According to mBJ, Se substituting for O (next to 1 Ga and 2 Ta) in wolframite-type GaTaO4 (P2/c) (1 in 16) has a calculated widest gap in the density of states around EF of 3.070 eV and a calculated occupied-unoccupied gap of 3.070 eV. In the lab, undoped GaTaO4 (P2/c) shows a band gap of 4.61 eV (powder, diffuse reflectance). At the PBE0 level, monoclinic La2NiRuO6 (#14) (remark: doubtful) shows a calculated widest gap in the density of states around EF of 2.558 eV. According to HSE06, a Cl dopant on a P site (Cl(P)) in chalcopyrite MgGeP2 (1/16 substitution) has a calculated widest gap in the density of states around EF of 1.107 eV and a calculated occupied-unoccupied gap of 1.107 eV. Experiment gives undoped MgGeP2 (sphalerite, F-43m) a band gap of 2.0 eV. At the HSE06 level, orthorhombic ordered BaSe0.25Te0.75 (#65) shows a calculated widest gap in the density of states around EF of 2.368 eV and a calculated occupied-unoccupied gap of 2.368 eV.